DFT-LDA predicts that the (100) facet of TiZnTe₄ in P2/m, monoclinic (17.7 Å thick film) has an electronic DOS in a window of about ±0.2 eV centered on the Fermi energy of 0.522 states/eV per atom. LAK gives tetragonal Ca<sub>2</sub>TeSe in P4/mmm, No. 123 a V/N of 30.2 Å³ per atom. WC gives tetragonal TeSe in P4/mmm, No. 123 an electronic DOS in a window of about ±0.2 eV centered on the Fermi energy of 0.603 states/eV per atom. DFT-LDA gives a freestanding sheet of monoclinic Ge<sub>2</sub>SSe in P2<sub>1</sub>/m, No. 11 (2 layers thick) a valence band maximum below the vacuum level of 4.93 eV. Measurements on Ge2SSe (alloy, Pnma) find an ionisation energy of 5.6 eV (XPS). r2SCAN meta-GGA gives the (010) facet of orthorhombic AlH<sub>3</sub> (aluminum hydride) in Pnnm, No. 58 (11.1 Å slab) (remark: doubtful: it includes the strain energy of another functional's geometry) a surface energy σ of 0.53 J m-2. optB86b-vdW predicts that the (010) surface of IrPtGeSi in Pmn21 (11.0 Å film) has a work function Φ of 4.94 eV. DFT (PBEsol) predicts that monoclinic ZrHf<sub>3</sub>Si<sub>4</sub>C<sub>8</sub> in Cm, No. 8 has a mean Hf–neighbor distance (4 nearest neighbors) of 2.156 Å and a mean Zr–neighbor distance (4 nearest neighbors) of 2.213 Å. DFT (PBE) gives BAl2N3 in Cm an ε<sub>s</sub> of 14.7. PBE+D3(BJ) gives monoclinic WTeS in C2/m, No. 12 a V/N of 21.0 Å³ per atom. DFT (PBEsol) predicts that chromium at the tungsten position in tetragonal MoWGe<sub>2</sub>Si<sub>2</sub> in P4mm, No. 99 (substituted fraction x = 1/4) has an a-axis length of 3.238 Å, a c-axis length of 7.983 Å, a ⟨d⟩ from the doped site to its 10 NNs of 2.619 Å and a relative change in volume per atom of -1.190 %. DFT (PBEsol) predicts that a freestanding sheet of YCBr has an a-axis length of 3.725 Å, a unit-cell edge length b of 6.897 Å, an average nearest-neighbour interatomic distance of 2.166 Å, a vertical distance between the top and bottom atoms of 6.623 Å and a mean Br–neighbor distance (3 nearest neighbors) of 2.903 Å. rSCAN gives AgBi2S3Br in P21/m an electron effective mass of 0.30 m0. DFT-LDA predicts that monoclinic CrAuO<sub>2</sub> in C2/m, No. 12 has a maximum local spin moment of 2.136 μB. DFT (PBE) gives the (010) facet of monoclinic zirconia in P2<sub>1</sub>/c, No. 14 (5.2 Å slab) a surface energy σ of 2.13 J m-2. Experiment gives ZrO2 (monoclinic, P21/c) a mean surface energy of 2.9 J/m² (surface enthalpy, hydrated surface, averaged over facets, calorimetry on nanoparticles). EAM (force field) predicts that Au2AgPd in P-6m2 has a V/N of 16.4 Å³ per atom. r²SCAN+D3(BJ) gives a freestanding sheet of monoclinic MoWSe<sub>3</sub>Te in C2/m, No. 12 (1-layer) a ΔH<sub>f</sub> of -0.46 eV/atom. DFT (PBEsol) predicts that nitrogen at the oxygen position (site 1 of 3) in orthorhombic PbTiO<sub>3</sub> (lead titanate) in Pmm2, No. 25 ((100)-oriented, in-plane biaxial strain of +0.75%, 1 of 18 sites doped) (remark: doubtful) has a maximum local spin moment of 0.385 μB. SevenNet-l3i5 (machine-learned potential) gives a neutral Hf interstitial in HfTiO4 in Pmc21 (24-atom cell, from the pure elements) an energy of formation of 0.67 eV. DFT (PBE) predicts that orthorhombic Al<sub>4</sub>TaTi in Amm2, No. 38 has an electronic DOS in a window of about ±0.2 eV centered on the Fermi energy of 0.417 states/eV per atom. vdW-DF2 predicts that a sheet of VSn2PtS8 in P2 (1 layer) (remark: doubtful: it includes the strain energy of another functional's geometry) has a ΔH<sub>f</sub> of -0.41 eV/atom. DFT-LDA gives MgCdHg3ZnTe6 in P1 a ΔH<sub>f</sub> of -0.32 eV/atom. PET-OMAD-S (machine-learned potential) predicts that neutral carbon at an interstitial site in A15 Ta<sub>3</sub>Ge (tantalum-rich, 32 atoms/cell) has an energy of formation of 1.60 eV. PET-OMat-S (machine-learned potential) gives the (0001) surface of TaGeSi in P3212 (11.1 Å film) a surface energy σ of 1.67 J m-2. DFT (PBE) gives a (110) film of ScS (about 11 Å thick, with La for the outermost Sc) a calculated energy band gap of 0.00 eV. DFT (PBE) gives the (110) facet of hafnon (hafnium silicate) (11.7 Å slab) a surface energy σ of 1.18 J m-2. PBE+D3(BJ) gives a freestanding sheet of monoclinic Ga<sub>3</sub>Te<sub>2</sub>Se in Cm, No. 8 (1-layer) a cleavage energy E<sub>cl</sub> of 0.32 J m-2. DFT (PBEsol) predicts that a neutral vacant zinc site (site 2 of 2) in orthorhombic Zn<sub>3</sub>CdS<sub>2</sub>Se<sub>2</sub> in Cmm2, No. 35 (32 atoms per supercell) (remark: doubtful: the moment doesn't fit the electron count, so bands are partly filled on this k-mesh) has a calculated maximum gap around the Fermi energy of 1.265 eV and a calculated energy separation between the highest filled and lowest empty states of 0.000 eV. r2SCAN meta-GGA gives the (110) facet of orthorhombic NiCoRu<sub>2</sub> in Pmmm, No. 47 (6.3 Å slab) (remark: doubtful) a work function Φ of 5.05 eV. PET-OMat-S (machine-learned potential) gives monoclinic AuAg<sub>2</sub> in C2/c, No. 15 a V/N of 17.8 Å³ per atom. DFT (PBE) predicts that aluminum at the tin position in trigonal SnSi<sub>3</sub> in P3m1, No. 156 (substituted fraction x = 1/9) (remark: doubtful: it includes the strain energy of another functional's geometry) has an energy of substitution of -0.22 eV. r2SCAN meta-GGA gives a (11-20)-oriented film of WC (tungsten carbide) (≈9 Å thick, C → P substitution at the outermost C sites) a work function Φ of 5.11 eV. DFT (PBEsol) gives the (111) facet of cubic Zn<sub>3</sub>V in Pm-3m, No. 221 (6.5 Å slab) a work function Φ of 4.37 eV.